Simulation summary

## hexagonal tungsten mononitride (space group P-6m2, #187), (11-20) face, 4.3 Å thick film
revPBE results
density of states N(E) averaged over approximately EF ± 0.2 eV: 0.679 states/eV per atom

## rutile vanadium dioxide (space group P42/mnm, #136), (100) face, 6.8 Å thick film
GGA-PBE results
density of states N(E) averaged over approximately EF ± 0.2 eV: 0.382 states/eV per atom
spin polarization ratio near the Fermi energy: 96.54 %
highest spin magnetic moment among all atomic sites: 1.458 μ_B

## tantalum, film with its surfaces parallel to the (110) planes, ~14 Å thick, outermost Ta replaced by W
GGA-PBE results
density of states N(E) averaged over approximately EF ± 0.2 eV: 1.148 states/eV per atom

## TaWN2 (space group P3m1, #156)
LDA results
density of states N(E) averaged over approximately EF ± 0.2 eV: 0.771 states/eV per atom

## CuAl3 (space group P4/mmm), (110) surface, 9.8 Å film
GGA-PBE results
remark: doubtful: the k-mesh, or the interpolation on it, may be too coarse
density of states N(E) averaged over approximately EF ± 0.2 eV: 0.412 states/eV per atom

## WCo (space group P-6m2, #187), (11-20) face, 4.0 Å thick film
GGA-PBE results
density of states N(E) averaged over approximately EF ± 0.2 eV: 1.117 states/eV per atom
spin polarization ratio near the Fermi energy: -15.41 %
highest spin magnetic moment among all atomic sites: 1.297 μ_B

## B2 AlRu (space group Pm-3m, #221), (110) face, 10.6 Å thick film
GGA-PBE results
density of states N(E) averaged over approximately EF ± 0.2 eV: 0.966 states/eV per atom

## RuCoNiGe6 (space group Imm2, #44)
rev-vdW-DF2 results
density of states N(E) averaged over approximately EF ± 0.2 eV: 0.439 states/eV per atom

## Au3Cu (space group Pm-3m), (111) surface, 6.9 Å film
PBE+D3 results
remark: doubtful: the k-mesh, or the interpolation on it, may be too coarse
density of states N(E) averaged over approximately EF ± 0.2 eV: 0.435 states/eV per atom

## CuAu-type NiPt
GGA-PBE results
density of states N(E) averaged over approximately EF ± 0.2 eV: 1.468 states/eV per atom
spin polarization ratio near the Fermi energy: -52.77 %
highest spin magnetic moment among all atomic sites: 0.705 μ_B
observed: Ni0.5Pt0.5 (alloy, Fm-3m): ordered moment = 0.28 μB (for Ni, magnetic diffuse neutron scattering)

## MoRu (space group P-6m2, #187), (11-20) face, 8.2 Å thick film
GGA-PBE results
density of states N(E) averaged over approximately EF ± 0.2 eV: 1.017 states/eV per atom

## rock-salt AlAs (space group Fm-3m), (001) surface, 5.2 Å film
GGA-PBEsol results
density of states N(E) averaged over approximately EF ± 0.2 eV: 0.449 states/eV per atom

## CsCl-type RuSi (space group Pm-3m), (110) surface, 10.2 Å film
GGA-PBE results
density of states N(E) averaged over approximately EF ± 0.2 eV: 0.378 states/eV per atom

## anti-NiAs-type niobium nitride, (10-10) face, 10.3 Å thick film
LDA results
density of states N(E) averaged over approximately EF ± 0.2 eV: 0.537 states/eV per atom

## Cd3In (space group R-3m, #166), (10-10) face, 4.8 Å thick film
r²SCAN results
density of states N(E) averaged over approximately EF ± 0.2 eV: 0.376 states/eV per atom

## Ag3In (space group P-3m1, #164)
rev-vdW-DF2 results
density of states N(E) averaged over approximately EF ± 0.2 eV: 0.303 states/eV per atom
⟨vF⟩: 11.03 10⁵ m/s